First-principles data

## Co2Ni2Ga3Hg (Fmmm)
r2SCAN results
density of states N(E) averaged over approximately EF ± 0.4 eV: 0.454 states/eV per atom
spin polarisation near the Fermi level: -15.44 %
highest Gamma-point phonon wavenumber of the calculated cell: 278.0 cm⁻¹
highest spin magnetic moment among all atomic sites: 1.295 μB
formation energy referenced to the P4/mmm phases of CoNiGa₂ and CoNiHg₂: 90.34 meV/atom

## Ga5 N2 Sb3 (R3m)
HISS results
calculated band gap: 0.00 eV

## C2 Ge2 Ti1 V3 (P3m1)
r2SCAN results
calculated band gap: 0.00 eV

## Br2 Cl1 F4 I1 Li4 (Amm2)
r²SCAN+SOC results
E_f: -1.97 eV/atom

## H1 Na1 S1 (C2)
PBEsol results
calculated lowest direct bandgap: 3.129 eV

## RbPS2 (Cc)
PBEsol results
remark: doubtful
hole effective mass (harmonic mean over directions): 1.469 m_e

## In7 N3 Sb4 (R3), 6 GPa
rSCAN results
density of states N(E) averaged over approximately EF ± 0.4 eV: 0.183 states/eV per atom

## Al1 Ga3 N1 P1 Sb2 (Pm)
r2SCAN results
mass density: 5.213 g/cm3
nearest-neighbor distance averaged over all atoms: 2.238 Å
a-axis length: 5.432 Å
lattice parameter b: 3.844 Å
lattice parameter c: 8.004 Å
β (conventional cell): 90.04 degrees

## HgZn2In2O6 (R3m)
BEEF-vdW results
calculated lowest direct bandgap: 0.147 eV

## Al3 As3 Ga4 P4 (R3m)
r2SCAN results
calculated lowest direct bandgap: 1.647 eV

## A15 Mo₃Al (Pm-3n)
LDA results
E_f: -0.25 eV/atom

## Mg1 S3 Sr2 (P-3m1)
PBEsol results
remark: without LO-TO splitting
highest Γ-point phonon frequency: 311 cm⁻¹

## ordered Mg₀.₅Cd₀.₅S (R-3m)
r²SCAN+D3(BJ) results
volume: 23.6 Å³ per atom

## A15 Cr₃Pt
PET-OMAD-S (machine-learned potential) results
modulus of rigidity (Hill average): 74.98 GPa
Young's modulus E in the Hill approximation: 205.3 GPa
C11: 383.4 GPa
C12: 199.5 GPa
C44: 65.41 GPa
Poisson's ratio (Voigt–Reuss–Hill average): 0.369

## ZnV2O6 (C2), +1.5% biaxial strain in the (100) plane
PBEsol results
calculated band gap: 2.52 eV
expt.: unstrained ZnV2O6 (C2/m): band gap = 2.09 eV (powder, diffuse reflectance)

## Al4 Cu1 Ir2 Ni1 (Cmmm)
PBEsol results
bulk modulus: 194 GPa